Calculated properties

PET-OMat-S (machine-learned potential) gives ScVInC (#187) a Hill shear modulus of 64.62 GPa, an E_Hill of 160.3 GPa, a C11 of 199.3 GPa, a C12 of 68.79 GPa, a C13 of 48.89 GPa and a C33 of 195.6 GPa.

GGA-PBE gives ordered FeGa1.5Al1.5 (#10) (remark: doubtful: the gap is so narrow that the bands may be inverted) an electron band mass of 1.05 m₀.

PET-OMat-S (machine-learned potential) gives ordered CsGeBr1.5I1.5 (#47) a Hill shear modulus of 10.55 GPa and an E_Hill of 27.00 GPa.

RPBE predicts that InGa2P3 (#119) ((110) in-plane biaxial strain of +0.75%) has a calculated VBM–CBM gap of 1.30 eV.

GGA-PBEsol gives a sheet of TaS2 (-0.8% biaxial strain in its plane) a WF of 5.94 eV.

LDA gives CrPtTe4 (#10) (remark: doubtful: it includes the strain energy of another functional's geometry) a formation energy of -0.17 eV/atom.

GGA-PBEsol gives Bi2O3 (#43) ((010) in-plane biaxial strain of -1%) an energy relative to the unstrained structure of 1.098 meV/atom and a direction-averaged in-plane stress σip (positive for tension) of -0.973 GPa.

AM05 gives HfPN3 (#38) a bulk modulus B0 of 179 GPa.

GGA-PBE predicts that In8N5Sb3 (#6) has a theoretical density of 5.906 g cm⁻³, an avg. NN distance rNN of 2.302 Å, an a-axis length of 8.821 Å, a b lattice parameter of 3.717 Å, a cell length c of 11.65 Å and a β (conventional cell) of 94.63 deg.

GGA-PBE predicts that VAl5 (#167) has an a-axis length of 4.948 Å, a cell length c of 26.10 Å, a theoretical density of 3.346 g cm⁻³ and an avg. NN distance rNN of 2.709 Å.

rev-vdW-DF2 gives VC (#194) a cell volume per atom of 10.5 Å3/atom. When VC (Fm-3m) is measured, the volume is 9.14 Å³/atom (diffraction).

GGA-PBE gives ZrTiPt2Si4 (Pm) (-0.75% biaxial strain in the (010) plane) a cell volume per atom of 15.2 Å3/atom.

MACE-MPA-0 (machine-learned potential) predicts that rock-salt BaSe (#225) ((001) in-plane biaxial strain of +2.4%) has a cell volume per atom of 38.5 Å3/atom. In the lab, unstrained BaSe (Fm-3m) shows a volume of 35.94 Å³/atom (diffraction).

PBE+D3 predicts that BP (#216) (using the BAs cell parameters) has a calculated direct band gap of 3.222 eV. Experimentally, BP (F-43m) has a smallest direct gap of 4.25 eV (film, photo- and electroreflectance).

GGA-PBEsol gives AlSnTe2 (#123) (using the InSnTe2 cell parameters) (remark: without LO-TO splitting) an ω_max(Γ) of 82 1/cm.

PBE+U gives RbK5Cr2O7 (Pc) a maximum spin magnetic moment on a single atom of 1.940 μB.

WC gives CoPt2NiSi4 (#6) a mean density of states in a window of roughly ±0.2 eV centred on EF of 0.253 states/eV per atom.

r²SCAN predicts that NiCo5Pd2 (#156) ((0001) in-plane biaxial strain of -3%) has a mean density of states in a window of roughly ±0.2 eV centred on EF of 0.758 states/eV per atom, a spin polarization near the Fermi level of -60.77 % and a maximum spin magnetic moment on a single atom of 1.979 μB.

r²SCAN predicts that ordered Cd0.25Zn0.75S0.5Te0.5 (#35) (uniaxial ε_[001] = +1.5%, ε⊥ = 0) has a directionally averaged hole effective mass (harmonic mean) of 0.285 m₀, an energy relative to the unstrained structure of 1.086 meV/atom and a uniaxial stress (tension positive) of 1.081 GPa.

GGA-PBEsol gives Li2TiWO6 (#123) a calculated VBM–CBM gap of 0.25 eV.

mBJ predicts that ordered Sc0.5In0.25Al0.25N (#47) (biaxially strained by +1.5% in the (001) plane, cell otherwise fixed) has a calculated direct band gap of 1.858 eV.

GGA-PBE predicts that Fe3Co5B4 (#38) (uniaxial strain ε = +3% along [010]) has an a-axis length of 7.064 Å, a b lattice parameter of 4.339 Å, a cell length c of 6.983 Å, a theoretical density of 7.843 g cm⁻³, an avg. NN distance rNN of 2.104 Å and a shortest Fe nearest-neighbour distance of 2.133 Å.

GFN1-xTB (tight binding) gives ordered AlP0.5As0.5 (#160) ((0001) in-plane biaxial strain of -1%) an energy relative to the unstrained structure of 2.023 meV/atom and a direction-averaged in-plane stress σip (positive for tension) of -1.538 GPa.

GGA-PBEsol predicts that Sc3Ta3Al2N2 (#38) (uniaxial strain ε = +2% along [100]) has a maximum first-shell N–neighbour separation r_max of 2.266 Å and an average strain perpendicular to the loading direction of -0.566 %.

LDA gives a 2D sheet of ordered SnSe0.75S0.75Te0.5 a mean density of states in a window of roughly ±0.2 eV centred on EF of 0.236 states/eV per atom.

GGA-PBEsol gives CdGa2Se4 (#5) a cell volume per atom of 25.3 Å3/atom. In experiments on CdGa2Se4 (I-4), the volume is 25.28 Å³/atom (diffraction).

GGA-PBEsol predicts that ordered NbSe0.5S0.5 (#187) (using the V2SeS cell parameters) has a calculated VBM–CBM gap of 0.00 eV.

MACE-MPA-0 (machine-learned potential) gives In2AuSb3 (#164) (remark: without LO-TO splitting) an ω_max(Γ) of 119 1/cm.

HSE03 predicts that CrNiSe2 (#164) (P = 2.5 GPa) has a maximum spin magnetic moment on a single atom of 3.186 μB.

PBE+D3(BJ) gives ordered W0.75Mo0.25S0.5Se1.5 (#156) ((0001) in-plane biaxial strain of +1.6%) an a-axis length of 3.299 Å, a cell length c of 25.07 Å, a theoretical density of 8.330 g cm⁻³, an avg. NN distance rNN of 2.503 Å, a shortest Mo nearest-neighbour distance of 2.427 Å and a maximum first-shell Mo–neighbour separation r_max of 2.540 Å.

optB88-vdW gives Sn2VSe3Te3 (P3m1) a magnetic moment of 0.15 μB/atom.

PET-OMat-S (machine-learned potential) predicts that ordered ZnS0.5Te0.5 (#156) ((11-20) in-plane biaxial strain of -0.75%) has a wavenumber of the lowest-lying optical phonon at the Brillouin zone centre (negative if imaginary) of 41.50 1/cm.